Calculated properties

| compound | symmetry | expt. | method | remark | result |
|---|---|---|---|---|---|
| AgLa₂OP₂ | C2/m, #12 | - | r2SCAN | - | band gap pressure coefficient -0.3 meV/GPa; calculated bandgap volume deformation potential αV 0.03 eV; calculated volume deformation potential of the minimum direct band gap 0.41 eV; bulk modulus of elasticity 80.3 GPa |
| C₁₆H₂₀Mo₆N₆O₂₂Zn | P1̄, #2 | - | r2SCAN+rVV10 | - | band gap pressure coefficient -137 meV/GPa; calculated bandgap volume deformation potential αV 3.69 eV; calculated volume deformation potential of the minimum direct band gap 3.72 eV; bulk modulus of elasticity 27.0 GPa |
| F₆InV | Fm3̄m, #225 | - | r2SCAN+U | - | band gap pressure coefficient -7.7 meV/GPa; calculated bandgap volume deformation potential αV 0.82 eV; calculated volume deformation potential of the minimum direct band gap 0.52 eV; slope of ln(magnetic moment) vs. ln(volume) 0.04; bulk modulus of elasticity 105 GPa |
| Ba₃CoMn₂O₉ | C2/m, #12 | - | r2SCAN+U | - | band gap pressure coefficient -18.4 meV/GPa; calculated bandgap volume deformation potential αV 2.21 eV; calculated volume deformation potential of the minimum direct band gap 1.85 eV; slope of ln(magnetic moment) vs. ln(volume) 0.51; bulk modulus of elasticity 120 GPa |
| sulvanite-type Cu₃Se₄Ta | P4̄3m, #215 | - | r2SCAN | - | band gap pressure coefficient -16.3 meV/GPa; calculated bandgap volume deformation potential αV 0.61 eV; calculated volume deformation potential of the minimum direct band gap 0.86 eV; bulk modulus of elasticity 37.6 GPa |
| Bi₂CaMgSr | Cmc2₁, #36 | - | r2SCAN+rVV10 | - | band gap pressure coefficient -116 meV/GPa; calculated bandgap volume deformation potential αV 3.84 eV; bulk modulus of elasticity 33.1 GPa |
| BaCoHo₂O₅ | Pnma, #62 | - | r2SCAN+U | 4f levels left out; 4f moments left out | band gap pressure coefficient -23.5 meV/GPa; calculated bandgap volume deformation potential αV 3.32 eV; calculated volume deformation potential of the minimum direct band gap 3.35 eV; slope of ln(magnetic moment) vs. ln(volume) 0.03; bulk modulus of elasticity 141 GPa |
| CoSO₄·H₂O | C2/c, #15 | bulk modulus = 53 GPa (single crystal, 295 K, single-crystal XRD in a diamond anvil cell) | r2SCAN+U | - | band gap pressure coefficient 4.5 meV/GPa; calculated bandgap volume deformation potential αV -0.25 eV; calculated volume deformation potential of the minimum direct band gap -0.25 eV; slope of ln(magnetic moment) vs. ln(volume) 0.01; bulk modulus of elasticity 56.0 GPa |
| La₂O₅Sn | Pbam, #55 | - | r2SCAN | - | band gap pressure coefficient 20.5 meV/GPa; calculated bandgap volume deformation potential αV -3.21 eV; calculated volume deformation potential of the minimum direct band gap -3.35 eV; bulk modulus of elasticity 156 GPa |
| FeO₈P₂Zn₂ | P1̄, #2 | - | r2SCAN+U | - | band gap pressure coefficient -9.5 meV/GPa; calculated bandgap volume deformation potential αV 1.14 eV; calculated volume deformation potential of the minimum direct band gap 1.71 eV; slope of ln(magnetic moment) vs. ln(volume) -0.01; bulk modulus of elasticity 120 GPa |
| BaC₂NiO₆ | R3̄, #148 | - | r2SCAN+U | - | band gap pressure coefficient 17.8 meV/GPa; calculated bandgap volume deformation potential αV -1.35 eV; calculated volume deformation potential of the minimum direct band gap -1.43 eV; slope of ln(magnetic moment) vs. ln(volume) 0.03; bulk modulus of elasticity 75.8 GPa |
| Ba₂O₁₆Ti₇ | R3̄, #148 | - | r2SCAN | - | band gap pressure coefficient 11.3 meV/GPa; calculated bandgap volume deformation potential αV -2.28 eV; calculated volume deformation potential of the minimum direct band gap -2.28 eV; bulk modulus of elasticity 202 GPa |
| BaO₈SrY₄ | Pmc2₁, #26 | - | r2SCAN | - | band gap pressure coefficient 3.2 meV/GPa; calculated bandgap volume deformation potential αV -0.39 eV; calculated volume deformation potential of the minimum direct band gap -0.39 eV; bulk modulus of elasticity 122 GPa |
| Hf₃N₂O₃ | Cm, #8 | - | r2SCAN | - | band gap pressure coefficient 3.6 meV/GPa; calculated bandgap volume deformation potential αV -0.69 eV; calculated volume deformation potential of the minimum direct band gap -0.66 eV; bulk modulus of elasticity 194 GPa |
| Na2Mn(SO4)2 | C2/c | - | r2SCAN+U | - | band gap pressure coefficient 60.0 meV/GPa; calculated bandgap volume deformation potential αV -2.64 eV; calculated volume deformation potential of the minimum direct band gap -2.58 eV; slope of ln(magnetic moment) vs. ln(volume) 0.01; bulk modulus of elasticity 44.0 GPa |
| Cr₄Cu₂MgS₈ | R3̄m, #166 | - | r2SCAN | - | band gap pressure coefficient 19.0 meV/GPa; calculated bandgap volume deformation potential αV -1.84 eV; slope of ln(magnetic moment) vs. ln(volume) 0.45; bulk modulus of elasticity 96.6 GPa |
| Co₄CuGaSe₈ | F4̄3m, #216 | - | r2SCAN | - | band gap pressure coefficient -0.4 meV/GPa; calculated bandgap volume deformation potential αV 0.04 eV; calculated volume deformation potential of the minimum direct band gap -0.88 eV; bulk modulus of elasticity 96.9 GPa |
| AgBiS₃Sn | P2₁/m, #11 | - | r2SCAN+rVV10 | - | band gap pressure coefficient 41.1 meV/GPa; calculated bandgap volume deformation potential αV -0.83 eV; bulk modulus of elasticity 20.2 GPa |
| FeMnO₄Si | Pnma, #62 | - | r2SCAN+U | - | band gap pressure coefficient 2.9 meV/GPa; calculated bandgap volume deformation potential αV -0.39 eV; calculated volume deformation potential of the minimum direct band gap -0.37 eV; slope of ln(magnetic moment) vs. ln(volume) 0.06; bulk modulus of elasticity 133 GPa |
| CuGeO₃ | P2₁/c, #14 | CuGeO3 (Pmma): bulk modulus = 40 GPa (energy-dispersive synchrotron X-ray diffraction) | r2SCAN | - | band gap pressure coefficient 9.7 meV/GPa; calculated bandgap volume deformation potential αV -1.73 eV; calculated volume deformation potential of the minimum direct band gap -2.03 eV; slope of ln(magnetic moment) vs. ln(volume) -0.12; bulk modulus of elasticity 178 GPa |
| O₆TaTi₂ | C2/m, #12 | - | r2SCAN+U | - | band gap pressure coefficient -7.3 meV/GPa; calculated bandgap volume deformation potential αV 1.78 eV; calculated volume deformation potential of the minimum direct band gap 1.64 eV; slope of ln(magnetic moment) vs. ln(volume) 0.50; bulk modulus of elasticity 246 GPa |
| C₁₂H₁₂NaO₁₂Sm | C222₁, #20 | - | r2SCAN+rVV10 | 4f levels left out | band gap pressure coefficient -108 meV/GPa; calculated bandgap volume deformation potential αV 3.63 eV; calculated volume deformation potential of the minimum direct band gap 3.63 eV; bulk modulus of elasticity 33.7 GPa |
| Ba₅Cd₂O₂Sb₄ | C2/m, #12 | - | r2SCAN+rVV10 | - | band gap pressure coefficient -24.6 meV/GPa; calculated bandgap volume deformation potential αV 1.05 eV; calculated volume deformation potential of the minimum direct band gap 0.02 eV; bulk modulus of elasticity 42.9 GPa |
| C₂Ca₆CoN₇ | P2₁2₁2, #18 | - | r2SCAN | - | band gap pressure coefficient -11.6 meV/GPa; calculated bandgap volume deformation potential αV 0.71 eV; calculated volume deformation potential of the minimum direct band gap 0.71 eV; slope of ln(magnetic moment) vs. ln(volume) 0.02; bulk modulus of elasticity 61.1 GPa |
| CsRbMgF4 | I4mm | - | r2SCAN | - | band gap pressure coefficient 162 meV/GPa; calculated bandgap volume deformation potential αV -6.11 eV; calculated volume deformation potential of the minimum direct band gap -6.57 eV; bulk modulus of elasticity 37.8 GPa |
| Sr(VO)₂(PO₄)₂·4H₂O | Cc, #9 | - | r2SCAN+U | - | band gap pressure coefficient 8.4 meV/GPa; calculated bandgap volume deformation potential αV -0.65 eV; calculated volume deformation potential of the minimum direct band gap -0.40 eV; slope of ln(magnetic moment) vs. ln(volume) 0.15; bulk modulus of elasticity 77.4 GPa |
| Cs₇Fe₂O₈ | P2₁/c, #14 | - | r2SCAN+U | - | band gap pressure coefficient -9.4 meV/GPa; calculated bandgap volume deformation potential αV 0.24 eV; calculated volume deformation potential of the minimum direct band gap 0.24 eV; slope of ln(magnetic moment) vs. ln(volume) 0.09; bulk modulus of elasticity 25.9 GPa |
| C₁₆H₁₈N₂O₉ | P1, #1 | - | r2SCAN+rVV10 | - | band gap pressure coefficient -282 meV/GPa; calculated bandgap volume deformation potential αV 4.07 eV; calculated volume deformation potential of the minimum direct band gap 3.18 eV; bulk modulus of elasticity 14.5 GPa |
| skutterudite As₃Ir | - | bulk modulus = 150 GPa (skutterudite) | r2SCAN | - | band gap pressure coefficient 31.3 meV/GPa; calculated bandgap volume deformation potential αV -4.49 eV; calculated volume deformation potential of the minimum direct band gap -4.49 eV; bulk modulus of elasticity 143 GPa |
| CaHPO4·2H2O | Cc | bulk modulus = 55 GPa (powder, isotropic compact, extrapolated from high pressure to full density, ultrasonic wave propagation) | r2SCAN+rVV10 | - | band gap pressure coefficient 105 meV/GPa; calculated bandgap volume deformation potential αV -5.77 eV; calculated volume deformation potential of the minimum direct band gap -5.99 eV; bulk modulus of elasticity 55.2 GPa |
| Ca2HgPb | Fm-3m | - | r2SCAN | - | band gap pressure coefficient 1.5 meV/GPa; calculated bandgap volume deformation potential αV -0.06 eV; calculated volume deformation potential of the minimum direct band gap -0.06 eV; bulk modulus of elasticity 38.7 GPa |
| O₅Ti₂V | C2/c, #15 | - | r2SCAN+U | - | band gap pressure coefficient -11.3 meV/GPa; calculated bandgap volume deformation potential αV 2.12 eV; calculated volume deformation potential of the minimum direct band gap 2.03 eV; slope of ln(magnetic moment) vs. ln(volume) 0.34; bulk modulus of elasticity 188 GPa |